DFT results

Compound, Symmetry, Case, Theory, Remark, Result, measured
cubic Ag27In4P, Pm-3m, -, r2SCAN meta-GGA, -, elastic shear modulus 25 GPa; elastic modulus (E) 69 GPa, -
cubic IrAsTe, P213, hydrogen interstitial defect (H_i), "r2SCAN+rVV10, against HSE06's band edges", -, "donor CTL below the CB minimum 0.07 eV; acceptor level position above E_v 1.38 eV; depth ΔE of the deepest defect level from the closer of E_c and E_v 0.07 eV; E_f(H_i⁺, E_F = E_VBM) 0.66 eV", -
cubic Li2NiGe, F-43m, -, r2SCAN+rVV10, -, cell volume per atom 11.9 Å³/atom, -
monoclinic NiV2O6 (nickel metavanadate), C2/m, -, r2SCAN+U+rVV10, -, formation energy -2.08 eV/atom, -
Bi8Te3, R-3m, -, r2SCAN+D4, -, formation energy -0.12 eV/atom, -
Al2O3, P21/c, (10-2) surface, r2SCAN meta-GGA, -, E_surf 1.47 J/m², Al2O3 (phase not stated): mean surface energy 0.905 J/m² (face)
orthorhombic Tl2S (thallous sulfide), Cmce, -, r2SCAN+rVV10, -, formation energy -0.41 eV/atom, Tl2S (R-3): formation enthalpy -97.1 kJ/mol (298 K)
LaNiF6, P-1, "ion: F, by: vacancy, directions: 3", "r2SCAN+U (on a learned potential's structures, which DFT didn't relax again where its forces were small, with any size correction from that potential's own relaxations)", here with no correction for the supercell's size, 3D percolation barrier for vacancy-mediated F migration 0.30 eV, -
orthorhombic TiRuO4, Cmmm, (010) surface plane, r2SCAN meta-GGA, -, E_surf 0.88 J/m², -
cubic NiBe3, Fm-3m, -, r2SCAN meta-GGA, -, bulk modulus K 161 GPa, -
trigonal Zr7Ga4C5, P-3m1, -, r2SCAN meta-GGA, -, elastic shear modulus 89 GPa; elastic modulus (E) 222 GPa, -
monoclinic Ta4RhPt7, C2, (010) surface plane, r2SCAN meta-GGA, -, E_surf 2.42 J/m², -
hexagonal RbF (rubidium fluoride), P63/mmc, -, r2SCAN meta-GGA, -, cell volume per atom 27.3 Å³/atom, RbF (Fm-3m): volume 22.43 Å³/atom (diffraction)
orthorhombic Mg4V2O9, Ibam, -, r2SCAN+U, -, cell volume per atom 12.8 Å³/atom, -
Cu16Se3S5, P1, -, r2SCAN meta-GGA, -, magnetization M 0.00 Bohr magnetons per atom, -
rhombohedral AgIrO2, R-3m, (0001) surface plane, r2SCAN meta-GGA, may be polar, E_surf 0.67 J/m², -
orthorhombic MnFe4Si3, Amm2, -, r2SCAN meta-GGA, the magnetic order is undecided, magnetization M 1.31 Bohr magnetons per atom, "MnFe4Si3 (alloy, P63/mcm): saturation moment per atom 0.9523 μB (20 K, vibrating-sample magnetometry)"
tetragonal Zr2CuSb3, P-4m2, (001) surface plane, "PET-MAD, on structures that it relaxed and DFT didn't", "on (001), nearest to Cu and Sb", "E_ads(dissociated H2, adjacent fragments, MLIP//MLIP) -0.10 eV", -
orthorhombic Ni3In2Si3O12, Pnma, -, r2SCAN meta-GGA, -, crystallographic density D_x 4.99 g/cc; E_compound − E_competing phases 31 meV/atom; cohesive energy (E_coh) 5.50 eV/atom, -
tetragonal Ba38LaMoBi16O16, I4/mmm, (112) surface plane, r2SCAN+rVV10, perhaps lowered by a distortion, E_surf 0.57 J/m², -
orthorhombic TiV3Pt8, Amm2, (111) surface plane, r2SCAN meta-GGA, -, E_surf 2.21 J/m², -
orthorhombic WTeS, Cmc21, -, DD-r2SCANH with spin-orbit coupling, -, theoretical E_gap 1.04 eV, -
triclinic Ag12Hg5PdGe6S24, P1, -, r2SCANh, -, formation energy -0.31 eV/atom, -
rhombohedral Lu2OsAl3, R-3m, helium interstitial defect (He_i), r2SCAN meta-GGA, in a cell of 24 atoms, E_b of one added He atom -2.41 eV; volume occupied by a single inserted He atom 6.9 Å3, -
β-tellurium dioxide, -, -, r2SCAN meta-GGA, -, formation energy -1.02 eV/atom, formation enthalpy -323 kJ/mol (orthorhombic)
Ir8ZnGa5As, P4mm, (113) surface, r2SCAN meta-GGA, -, E_surf 1.56 J/m², -
WCo2Zn, Fm-3m, (111) surface, r2SCAN meta-GGA, -, E_surf 2.86 J/m², -
Sc2HfPt3SnSb2, P-4m2, -, HSE06 hybrid DFT, -, theoretical E_gap 0.99 eV, -
GdY17Ga6O36, Cm, -, r2SCAN meta-GGA, the magnetic order is undecided, largest atomic magnetic moment 6.77 μB, -
Zn2Sc3In5Sn2O18, P3, -, r2SCAN meta-GGA, -, static dielectric constant κ 15.0, -
monoclinic Pb2MgZn7Sn2O8, Cm, -, r2SCAN meta-GGA, -, crystallographic density D_x 6.54 g/cc; E_compound − E_competing phases 145 meV/atom; cohesive energy (E_coh) 3.64 eV/atom; DOS(E_F) 0.10 per eV per atom, -
cubic La3SbTe3, P213, -, r2SCAN+rVV10, -, elastic shear modulus 33 GPa; elastic modulus (E) 82 GPa, -